First-principles data

Q: What does MACE-MPA-0 (machine-learned potential) give for Th2PO2I (P4mm) (remark: without LO-TO splitting)?
A: The highest-frequency Γ mode without LO–TO splitting is 464 1/cm.

Q: What does PBEsol give for ordered Cd0.25Hg0.75Te (P-4m2) (remark: without LO-TO splitting)?
A: The highest-frequency Γ mode without LO–TO splitting is 145 1/cm.

Task: estimate the r2SCAN result for NbVN2 (Pmm2) (remark: without LO-TO splitting).
Answer: highest-frequency Γ mode without LO–TO splitting 628 1/cm

Task: estimate the PBE+D3 result for CdSnN2 (P-4m2) (remark: without LO-TO splitting).
Answer: highest-frequency Γ mode without LO–TO splitting 544 1/cm

Q: What does GFN1-xTB (tight binding) give for PbGe11 (P3m1) (remark: without LO-TO splitting)?
A: The highest-frequency Γ mode without LO–TO splitting is 229 1/cm.

Q: What does Stillinger-Weber (force field) give for Zn2SeTe (P3m1) (-0.5% biaxial strain in the (11-20) plane) (remark: without LO-TO splitting)?
A: The highest-frequency Γ mode without LO–TO splitting is 316 1/cm.

Task: estimate the PBE result for GaBAsSb (R3m) (remark: without LO-TO splitting).
Answer: highest-frequency Γ mode without LO–TO splitting 591 1/cm

Q: What does PBEsol give for ordered W0.5Mo0.5N (P3m1) (ε = +2.25% along [0001], all other strain components zero) (remark: without LO-TO splitting)?
A: The highest-frequency Γ mode without LO–TO splitting is 687 1/cm.

Q: What does CHGNet 0.3.0 (machine-learned potential) give for InAs (remark: without LO-TO splitting)?
A: The highest-frequency Γ mode without LO–TO splitting is 125 1/cm.
In experiments on it, the highest zone-centre phonon is 221.8 cm⁻¹ (polycrystal, 295 K, micro-Raman).

Task: estimate the r2SCAN result for a two-dimensional (2D) nanosheet of BSb (remark: without LO-TO splitting).
Answer: highest-frequency Γ mode without LO–TO splitting 725 1/cm

Q: What does PET-OMat-S (machine-learned potential) give for rutile SnO2 (remark: without LO-TO splitting)?
A: The highest-frequency Γ mode without LO–TO splitting is 704 1/cm.
Measurements on SnO2 (P42/mnm) find a highest zone-centre phonon of 777 cm⁻¹ (rutile, single crystal, B2g mode).

Q: What does MACE-MPA-0 (machine-learned potential) give for MgGeO3 (R32) (remark: without LO-TO splitting)?
A: The highest-frequency Γ mode without LO–TO splitting is 670 1/cm.
Experimentally, MgGeO3 (R-3) has a highest zone-centre phonon of 719 cm⁻¹ (powder, 293 K, Raman spectroscopy).

Q: What does PBE+D3(BJ) give for ordered InSe0.5S0.5 (R3m) (+1.12% [1-100]/[0001] shear strain) (remark: without LO-TO splitting)?
A: The highest-frequency Γ mode without LO–TO splitting is 261 1/cm.

Q: What does PBEsol give for TiW (Cmmm) (+2% biaxial strain in the (001) plane) (remark: without LO-TO splitting)?
A: The highest-frequency Γ mode without LO–TO splitting is 230 1/cm.

Task: estimate the MACE-MPA-0 (machine-learned potential) result for ThHg2 (P6_3/mmc) (remark: doubtful: it relaxed to a cell whose proportions differ from the given one's by over 8%; without LO-TO splitting).
Answer: highest-frequency Γ mode without LO–TO splitting 125 1/cm

Task: estimate the PET-OMAD-S (machine-learned potential) result for ordered Sn0.5Ge0.5O2 (I-4m2) (uniaxial strain ∥ [001]: -1.2%) (remark: without LO-TO splitting).
Answer: highest-frequency Γ mode without LO–TO splitting 778 1/cm

Q: What does PBEsol give for CdZnTe2 (P-4m2) (-0.5% uniaxial strain along [100]) (remark: without LO-TO splitting)?
A: The highest-frequency Γ mode without LO–TO splitting is 174 1/cm.

Q: What does PBEsol give for Sc2InAl2N5 (R-3m) (+2% uniaxial strain along [0001]) (remark: without LO-TO splitting)?
A: The highest-frequency Γ mode without LO–TO splitting is 702 1/cm.

Task: estimate the PBE+D3 result for ordered GaP0.75As0.25 (P-4m2) (ε_biax = -2.4% in the (001) plane) (remark: without LO-TO splitting).
Answer: highest-frequency Γ mode without LO–TO splitting 385 1/cm

Q: What does MACE-MPA-0 (machine-learned potential) give for In2TeSe (P4/mmm) (remark: without LO-TO splitting)?
A: The highest-frequency Γ mode without LO–TO splitting is 83 1/cm.

Q: What does PBE give for NaYF4 (R-3m) (+1% uniaxial strain along [0001]) (remark: without LO-TO splitting)?
A: The highest-frequency Γ mode without LO–TO splitting is 433 1/cm.

Q: What does PBEsol give for ordered PbZr0.5Ti0.5O3 (P4mm) (-3% biaxial strain parallel to (100), zero out-of-plane strain) (remark: without LO-TO splitting)?
A: The highest-frequency Γ mode without LO–TO splitting is 827 1/cm.

Task: estimate the MACE-MPA-0 (machine-learned potential) result for Mg4MnO5 (R-3m) (remark: without LO-TO splitting).
Answer: highest-frequency Γ mode without LO–TO splitting 554 1/cm

Q: What does PBE give for CuPt-ordered Ga0.5Al0.5As (R3m) (under 1.5 GPa) (remark: without LO-TO splitting)?
A: The highest-frequency Γ mode without LO–TO splitting is 358 1/cm.